Computed values

Pd2NiSiGe2 (space group P-4m2) was studied in MACE-MPA-0 (machine-learned potential), where its compression modulus equals 127 GPa.

Hf4CO (space group I41md) was studied in DFT (r2SCAN), where its ρ_calc equals 13.04 g/cm3, its average nearest-neighbor distance equals 2.234 Å, its a equals 7.588 Å, its c lattice constant equals 6.564 Å and its smallest separation between any hafnium atom and another atom equals 2.233 Å.

Al3Cu2Co2 intermetallic (space group C2/m) was studied in DFT-PBEsol, where its N(E) within ~0.2 eV of EF equals 0.626 states/eV per atom.

C2H6Mg (space group P21/c) was studied in r2SCAN+D3(BJ), where its average electron effective mass equals 0.47 m_0.

Within DFT (r2SCAN), KLaZrSnO6 (space group I-4) (+1% (110) biaxial strain) is found to have a V/N of 13.8 Å3/atom.

Within hybrid DFT (HSE06), Li2HgSiS3Se (space group Cm) (Cm order with 50% unlike pairs) is found to have a computed Eg of 3.09 eV.

Within DFT (LDA), Ca2PdAu3In2 (space group P3m1) is found to have a V/N of 20.7 Å3/atom.

C4H16B5NO11 (space group P1) (+0.75% (001) biaxial strain) was studied in PBEsol+D3, where its computed Eg equals 5.75 eV.

the manganese silicide MnSi2 (space group Fm-3m) was studied in DFT-PBEsol, where its formation enthalpy equals -0.15 eV per atom.

Within DFT-PBEsol, LiIBr2 (space group P63/mmc) is found to have a V/N of 30.3 Å3/atom.

Within DFT-PBEsol, the zirconium niobium silicide Zr2Nb2Si3 (space group C2/m) is found to have a V/N of 17.6 Å3/atom.

Within DFT-PBEsol, Al4N2AsBi (space group P3m1) (at 10 GPa) is found to have a N(E) within ~0.2 eV of EF of 0.265 states/eV per atom.

Within DFT-PBEsol, CsGeO6Br (space group P312) is found to have a C44 of 13.98 GPa, a Poisson's ratio (Hill) of 0.297, a polycrystalline P-wave velocity of 4.691 km/s, a transverse elastic wave velocity in the polycrystal of 2.521 km/s and an elastic Debye temperature θD of 334.4 K.

Within hybrid DFT (HSE06), Gd2Pt5Si2 (space group P4/mmm) is found to have a magnetization M of 1.58 μB per atom.

Within PET-MAD-S 1.6 (machine-learned potential), CdGa4Sb4Se (space group R3m) is found to have a G_Hill of 25.75 GPa, a Young's modulus (Voigt–Reuss–Hill average) of 65.49 GPa, a C11 of 86.19 GPa, a C12 of 29.96 GPa, a C13 of 25.63 GPa and a C33 of 95.25 GPa.

Within HISS, SrPbPCl (space group Pmm2) is found to have a strong-absorption onset (α = 10 μm⁻¹) of 2.408 eV, a 589 nm reflectivity of 24.15 %, a n at 589 nm of 2.928, an extinction coefficient at 589 nm of 0.106, a n at 193 nm of 1.156 and an extinction coefficient at 193 nm of 1.384.

the palladium silicide PdSi2 (space group C2/m) was studied in PET-MAD-S 1.6 (machine-learned potential), where its formation enthalpy equals -0.10 eV per atom.

ordered TiSe1.25S0.75 (space group Pm) was studied in r2SCAN+rVV10, where its formation enthalpy equals -1.41 eV per atom.

Within PET-MAD-S 1.6 (machine-learned potential), the cesium aluminum fluoride Cs2AlF6 (space group P-3m1) (under an applied pressure of 15 GPa) is found to have a G_Hill of 29.46 GPa, a Young's modulus (Voigt–Reuss–Hill average) of 80.60 GPa, a C11 of 140.9 GPa, a C12 of 84.86 GPa, a C13 of 85.67 GPa and a C33 of 123.9 GPa.

Within DFT (r2SCAN), 8H-ZnS (+2.4% (11-20) biaxial strain) is found to have a V/N of 20.1 Å3/atom. Measurements on unstrained ZnS (8-layer polytype, P63mc) find a volume of 19.71 Å³/atom (diffraction).

Within rigid-ion Morse (force field), TiSn2O6 (space group P-31m) (P-31m order with 67% unlike pairs) is found to have a V/N of 11.3 Å3/atom.

the francium nickel hydride Fr2NiH4 (space group I4/mmm) (under an applied pressure of 3 GPa) was studied in DFT (r2SCAN), where its median photon energy hν for optical transitions equals 7.561 eV.

PbGe2Si5 (space group Pmm2) (under an applied pressure of 4 GPa) was studied in hybrid DFT (HSE06), where its computed lowest direct band-gap energy E_dir equals 0.630 eV.

the magnesium molybdenum indium oxide Mg2MoInO6 (space group R3) (+2% biaxial strain in (0001), no Poisson relaxation) was studied in MS1, where its maximum site-projected spin moment equals 0.857 Bohr magnetons, its strain energy per atom equals 9.868 meV atom⁻¹ and its average in-plane stress (σxx + σyy)/2 (tensile > 0) equals 7.354 GPa.